{"formula": "YTe3 (yttrium tritelluride)", "sg": "Cmcm", "case": "two-dimensional crystal, 2 layers thick", "xc": "PBE+D3(BJ)", "⟨dNN⟩ [Å]": 3.094, "out-of-plane distance between the outermost atoms [Å]": 21.63, "average spacing between neighboring layers [Å]": 12.59}
{"formula": "α-germanium telluride", "sg": "R3m", "case": "neutral missing Ge atom (VGe), (0001) biaxial strain ε = +1%, 32-atom cell, Te-rich limit", "xc": "DFT-PBE", "remark": "doubtful: it includes the strain energy of another functional's geometry", "ΔEf [eV]": 0.31}
{"formula": "HfZr3TiN5", "sg": "R3m", "case": "Nb substituting for Hf, 1 in 4", "xc": "DFT (r2SCAN)", "cell length a [Å]": 3.189, "cell parameter along the c axis [Å]": 38.93, "doped-site bond distance d_avg, averaged over the 6 nearest neighbours [Å]": 2.267, "ΔV_atom/V_atom [%]": -0.410}
{"formula": "WS2 (tungsten disulfide)", "sg": "P63/mmc", "case": "two-dimensional crystal, 1 monolayer", "xc": "rev-vdW-DF2", "conduction-band effective mass [m₀]": 0.31}
{"formula": "CdTe (cadmium telluride)", "xc": "HSE06@PBE", "calculated minimum direct band gap [eV]": 1.465, "lab value": "band gap = 1.5 eV (bulk)"}
{"formula": "M-yttrium niobate", "case": "neutral missing Y atom (VY), supercell size: 24 atoms", "xc": "r²SCAN+rVV10", "net spin magnetization integrated over the cell [Bohr magnetons]": 3, "highest spin magnetic moment among all atomic sites [Bohr magnetons]": 0.552}
{"formula": "TaVN2", "sg": "P-6", "xc": "DFT-PBE", "density of states within about 0.4 eV of the Fermi energy [states/eV per atom]": 0.229}
{"formula": "(10-11)-oriented RhPd surface", "sg": "R-3m", "case": "4.7-Å-thick slab", "xc": "DFT-PBEsol", "⟨dNN⟩ [Å]": 2.594, "z_max − z_min of the slab's atomic positions [Å]": 3.785, "minimum nearest-neighbour distance [Å]": 2.552}
{"formula": "beta-Sn", "sg": "I41/amd", "case": "(001) surface, 11.1 Å film", "xc": "DFT (r2SCAN)", "vacuum work function [eV]": 4.19, "lab value": "Sn (β (white tin), I41/amd): work function = 4.3 eV (photoelectric)"}
{"formula": "Ni3In2Sb2", "case": "(001) surface slab, ~10 Å thick, indexed on the ordered crystal's axes, outermost Ni replaced by Cu", "xc": "DFT-PBE", "remark": "doubtful: the average over energy may be far from the value at the Fermi level itself, and can even change the other way", "density of states within about 0.2 eV of the Fermi energy [states/eV per atom]": 0.524}
{"formula": "(010)-oriented Nb2AsP surface", "sg": "Pc", "case": "9.6-Å-thick slab", "xc": "DFT-PBE", "vacuum work function [eV]": 3.99}
{"formula": "Mg2SiGeO6", "sg": "R3", "xc": "RPBE+D3", "remark": "doubtful: it includes the strain energy of another functional's geometry", "mixing energy relative to MgGeO3 and MgSiO3 in the R32 structure [meV per atom]": -0.962}
{"formula": "Y2O3 (yttria)", "sg": "R-3c", "case": "(0001)-oriented surface, 12.7-Å-thick slab", "xc": "DFT-PBEsol", "CBM depth below vacuum [eV]": 1.11, "lab value": "Y2O3 (Ia-3): electron affinity = 1.84 eV"}
{"formula": "Hf3NbO8", "sg": "Pmm2", "case": "neutral missing O atom (VO) (site 4 of 6), supercell size: 24 atoms", "xc": "DFT-PBE", "remark": "doubtful", "density of states within about 0.4 eV of the Fermi energy [states/eV per atom]": 0.216}
{"formula": "InGa2P3", "sg": "P63mc", "case": "neutral missing Ga atom (VGa) (site 1 of 2), 36 atoms per supercell, pure elements as reference", "xc": "DFT (r2SCAN)", "ΔEf [eV]": 4.71}
{"formula": "Sb2S3 (antimony sulfide)", "case": "two-dimensional crystal", "xc": "RPBE", "CBM depth below vacuum [eV]": 4.11}
{"formula": "WSSe", "sg": "Imm2", "xc": "rev-vdW-DF2", "remark": "doubtful", "conduction-band effective mass [m₀]": 0.50}
{"formula": "HfTiN2", "sg": "P-6m2", "case": "(11-20) surface, 6.1 Å film", "xc": "DFT-PBEsol", "density of states within about 0.2 eV of the Fermi energy [states/eV per atom]": 0.662}
{"formula": "(110)-oriented 3C-silicon carbide surface", "sg": "F-43m", "case": "13.9 Å film with H-terminated surfaces", "xc": "PBE+D3", "CBM depth below vacuum [eV]": 3.38}
{"formula": "MgSiO3 (magnesium metasilicate)", "sg": "C2/m", "xc": "HSE06@PBE", "calculated largest Eg near the Fermi energy [eV]": 6.514, "calculated HOMO-LUMO energy gap ΔEHL [eV]": 6.514, "lab value": "MgSiO3 (enstatite, Pbca): band gap = 8.8 eV (300 K, normal-incidence specular reflectance)"}
{"formula": "BiSbSe3", "case": "neutral Bi-on-Se antisite defect (BiSe) (next to 3 Bi) in a sheet, biaxial strain ε∥ = +1.5%, cell size 35 atoms, pure-element references", "xc": "RPBE", "remark": "doubtful: it includes the strain energy of another functional's geometry", "ΔEf [eV]": 1.56}
{"formula": "BaN2 (barium pernitride)", "sg": "C2/c", "case": "(010)-oriented surface, 4.4-Å-thick slab", "xc": "PET-OMAD-S (machine-learned potential)", "surface formation energy [J/m²]": 0.65}
{"formula": "Zr3TiN2", "sg": "Amm2", "case": "neutral N vacancy (next to 2 Ti and 4 Zr), 24-atom cell", "xc": "DFT (r2SCAN)", "density of states within about 0.4 eV of the Fermi energy [states/eV per atom]": 0.584}
{"formula": "GaAs (gallium arsenide)", "case": "(110)-oriented surface, 16.3-Å-thick slab", "xc": "SevenNet-l3i5 (machine-learned potential)", "surface formation energy [J/m²]": 0.54, "lab value": "surface energy = 0.87 J/m² ((110) face, fracture energy, fracture experiments)"}
{"formula": "pyrite-type palladium diselenide", "case": "neutral missing Pd atom (VPd), supercell size: 24 atoms", "xc": "DFT-PBEsol", "density of states within about 0.4 eV of the Fermi energy [states/eV per atom]": 0.573}
{"formula": "α-germanium selenide", "case": "two-dimensional crystal, 1 monolayer", "xc": "r²SCAN+rVV10", "ionization energy [eV]": 4.60, "lab value": "GeSe (orthorhombic (GeS-type, Pnma)): ionisation energy = 5.47 eV (photoemission)"}
{"formula": "(110)-oriented Ti4CN3 surface", "sg": "P4/mmm", "case": "4.2-Å-thick slab", "xc": "DFT (r2SCAN)", "remark": "doubtful: it includes the strain energy of another functional's geometry", "surface formation energy [J/m²]": 1.60}
{"formula": "(001)-oriented rock-salt lanthanum arsenide surface", "case": "9.3-Å-thick slab", "xc": "SevenNet-0 (machine-learned potential)", "surface formation energy [J/m²]": 0.56}
{"formula": "HfZr2CN2", "sg": "P-3m1", "xc": "PET-OMat-S (machine-learned potential)", "mean atomic volume [Å^3/atom]": 12.3}
{"formula": "MoWN2", "sg": "P-6m2", "case": "(11-20) surface, 4.3 Å film", "xc": "DFT (r2SCAN)", "calculated VBM–CBM gap [eV]": 0.00}
{"formula": "InGaSe2", "sg": "P-3m1", "xc": "DFT (LDA)", "remark": "doubtful: the gap is so narrow that the bands may be inverted", "harmonic mean of the directional hole effective masses [m₀]": 0.079}
{"formula": "Li2TaNbO6", "sg": "R3", "case": "neutral missing O atom (VO) (site 2 of 2), 40 atoms per supercell, pure elements as reference", "xc": "WC", "remark": "doubtful: it includes the strain energy of another functional's geometry", "ΔEf [eV]": 6.42}